First-principles data

At the r²SCAN+SOC level, GeB4O7 [Pmn2_1] shows a r2SCAN-calculated gap including spin-orbit effects of 4.73 eV.
According to r²SCAN+SOC, C17H11LaO11 [P-1] has a r2SCAN-calculated gap including spin-orbit effects of 3.26 eV.
At the r²SCAN+SOC level, C13H15NO [P-1] shows a r2SCAN-calculated gap including spin-orbit effects of 3.74 eV.
At the r²SCAN+SOC level, AuPCl4 [P2_1/c] shows a r2SCAN-calculated gap including spin-orbit effects of 2.27 eV.
At the r²SCAN+SOC level, CaZn2(BO3)2 [P-3] shows a r2SCAN-calculated gap including spin-orbit effects of 3.92 eV.
According to r²SCAN+SOC, RbPO3 [Pnma] has a r2SCAN-calculated gap including spin-orbit effects of 5.61 eV.
At the r²SCAN+SOC level, LuCrO4Cl [C2/m] shows a r2SCAN-calculated gap including spin-orbit effects of 1.55 eV.
At the r²SCAN+SOC level, RaCu2S2 [I4/mmm] shows a r2SCAN-calculated gap including spin-orbit effects of 0.96 eV.
At the r²SCAN+SOC level, MgZn3(CO3)4 [R-3] shows a r2SCAN-calculated gap including spin-orbit effects of 4.56 eV.
According to r²SCAN+SOC, BaY2O4 [Pnma] has a r2SCAN-calculated gap including spin-orbit effects of 3.86 eV.
At the r²SCAN+SOC level, InGa4I5 [Immm] shows a r2SCAN-calculated gap including spin-orbit effects of 1.26 eV.
At the r²SCAN+SOC level, PdIr2S4 [Pnma] shows a r2SCAN-calculated gap including spin-orbit effects of 0.47 eV.
According to r²SCAN+SOC, CsRbK2OCl2 [I4mm] has a r2SCAN-calculated gap including spin-orbit effects of 1.49 eV.
According to r²SCAN+SOC, TeSe2 [C2/m] has a r2SCAN-calculated gap including spin-orbit effects of 0.84 eV.
According to r²SCAN+SOC, Nb4P2S21 [C2] has a r2SCAN-calculated gap including spin-orbit effects of 1.45 eV.
According to r²SCAN+SOC, AcAsO3 [P2_1/m] has a r2SCAN-calculated gap including spin-orbit effects of 3.49 eV.
According to r²SCAN+SOC, C12H8O3S [P-1] has a r2SCAN-calculated gap including spin-orbit effects of 3.34 eV.
At the r²SCAN+SOC level, C16H16ClNO2S [P-1] shows a r2SCAN-calculated gap including spin-orbit effects of 3.14 eV.
At the r²SCAN+SOC level, KInI2 [P4/mmm] shows a r2SCAN-calculated gap including spin-orbit effects of 1.57 eV.
At the r²SCAN+SOC level, C14H10Cl2N2 [P2_1/c] shows a r2SCAN-calculated gap including spin-orbit effects of 2.25 eV.
According to r²SCAN+SOC, Na2ScSbSe4 [P2/m] has a r2SCAN-calculated gap including spin-orbit effects of 1.49 eV.
At the r²SCAN+SOC level, KSnAs [P6_3mc] shows a r2SCAN-calculated gap including spin-orbit effects of 0.71 eV. Experiment gives KSnAs (P63mc) an optical gap of 0.65 eV (from a Tauc plot for an indirect gap, at an unstated temperature, by diffuse reflectance).
At the r²SCAN+SOC level, KCuTeBr6 [C2] shows a r2SCAN-calculated gap including spin-orbit effects of 1.06 eV.
According to r²SCAN+SOC, C24H28F10N2O6 [P-1] has a r2SCAN-calculated gap including spin-orbit effects of 3.54 eV.